1. orthorhombic PdO2 (Pnnm), temperature: 600: scattering in proportion to the density of states in r2SCAN with spin-orbit coupling S (undoped, T = 600 K, τ⁻¹ ∝ DOS) -25 μV/K
2. SrBi (P63/mmc), compare: mixture: RPBE bandgap computed using the RPBE functional 0.00 eV
3. tetragonal RbN3 (P4/mmm): r2SCAN+rVV10 V/N 18.9 Å³/atom
4. chalcopyrite ZnSnAs2 (I-42d): a calculation of effective masses (r2SCAN on HSE06's structure, without spin-orbit coupling) ⟨mh*⟩ 0.38 mₑ, electron density-of-states effective mass 0.03 mₑ, m*e along the lightest axis 0.03 mₑ, heaviest principal electron mass 0.03 mₑ, vertical energy gap from the conduction band edge to the next band up 1.24 eV, hole DOS mass 0.96 mₑ; vs measured: hole mass 0.35 m_e
5. tetragonal SrLaOs2N4 (P4/mmm): PBEsol phonon-limited electrical resistivity at 300 K in the lowest-resistivity direction 6.68 μΩ-cm, maximum-to-minimum directional resistivity ratio 5.56, electron-phonon resistivity at 77 K in the Ziman approximation 1.22 μΩ-cm, phonon-limited temperature coefficient of resistivity α (300 K) 0.426 % per K, Drude relaxation time at 300 K 13.7 fs, PBEsol plasma energy 6.23 eV
6. monoclinic ThTe2I2 (C2/m): r2SCAN+D4 calculated Kane energy EP of the lowest direct interband transition 0.05 eV
7. tetragonal MgIn2 (P4/mmm): r2SCAN crystallographic density Dx 5.93 g cm⁻³, formation energy with respect to competing phases 14 meV/atom, cohesive energy 2.26 eV per atom, electronic density of states at the Fermi level N(EF) 0.37 per eV per atom
8. Pt3Si5P (Imm2): r2SCAN V/N 16.1 Å³/atom
9. tetragonal SrPo6Te2 (P4/nmm): r2SCAN lowest of the three principal plasma energies 0.10 eV, integrated solar absorptance A_sol of an optically flat surface 11 %, −ε1/ε2 at 350 nm 2.70, reflectance (350 nm) 75 %, T_vis (daylight, 10 nm thick film) 40 %, reflectance difference between polarizations at 350 nm 4 points
10. Ba2CaWO6 (I4/m): r2SCAN+rVV10 V/N 14.7 Å³/atom; vs measured: volume 14.76 Å³/atom (diffraction)
11. hexagonal CsLiWO4 (P6_3): r2SCAN heat of formation -2.42 eV per atom
12. monoclinic CuF2: PBEsol+U, of the electrons alone, at long wavelengths birefringence Δn 0.140, n 1.701
13. YAl2 (P63/mmc): r2SCAN integrated solar absorptance A_sol of an optically flat surface 41 %, −ε1/ε2 at 633 nm 0.00, reflectance (633 nm) 56 %, T_vis (daylight, 10 nm thick film) 18 %, reflectance difference between polarizations at 633 nm 7 points, average interband ε2 from 800 to 2500 nm 35.8
14. orthorhombic K2PtS2 (Immm): HSE06 calculated direct band gap 3.09 eV
15. rhombohedral Cd2InAsTe (R3m): r2SCANh V/N 29.9 Å³/atom
16. rhombohedral CsIn(CO3)2 (R-3c): r2SCAN Debye velocity vD 2.44 km/s, longitudinal sound velocity along the fastest direction 5.02 km/s, slowest speed of sound in any crystal direction 1.75 km/s, acoustic impedance Z (polycrystal) 17.7 MRayl, Cahill minimum thermal conductivity κ_min at 300 K 0.75 W m-1 K-1
17. orthorhombic Ba2PbO3 (Immm): r2SCAN+rVV10 calculated bandgap 2.45 eV
18. tetragonal Y2TcH5 (I4mm): r2SCAN V/N 11.2 Å³/atom
19. cubic BaBi (Fm-3m): the learned potential PET-MAD, at its own relaxed structure and not DFT's volume V after geometry optimisation with a machine-learned force field 46.30 Å³/atom, MLIP formation energy (MLIP-relaxed structures) -0.846 eV per atom, energy relative to competing phases from a machine-learning potential at its own optimized geometries 276 meV/atom
20. tetragonal SrAsBr (P4mm): r2SCAN+rVV10 crystallographic density Dx 4.89 g cm⁻³, cohesive energy 3.85 eV per atom, electronic density of states at the Fermi level N(EF) 0.277 per eV per atom
21. orthorhombic KLiZnO2 (Pnma), temperature: 300: r2SCAN largest eigenvalue of κ_lat (r2SCAN, phonon BTE, T = 300 K) 4.06 W m-1 K-1, direction-averaged phonon thermal conductivity of the isotopically pure crystal at 300 K from the Boltzmann transport equation with r2SCAN 2.52 W m-1 K-1, r2SCAN BTE 4ph share of heat-carrying phonon scattering at T = 300 K 12 %, r2SCAN BTE mean free path Λ50 at 50% thermal conductivity accumulation at 300 K 6.1 nm
22. hexagonal LuBe5 (P6/mmm): isotropic Eliashberg theory in PBEsol isotropic Eliashberg Tc 0.3 K
23. orthorhombic Ba3Al2Sn2 (Immm): r2SCAN ρ(300 K) 96.6 μΩ-cm
24. NaW3O9 (P-3m1), wavelength: 633, thickness: 10: r2SCAN CIELAB b* -25, chroma 26, integrated solar absorptance A_sol of an optically flat surface 53 %, T_vis (daylight, 10 nm thick film) 97 %, width of the hyperbolic energy window 0.00 eV, reflectance difference between polarizations at 633 nm 0 points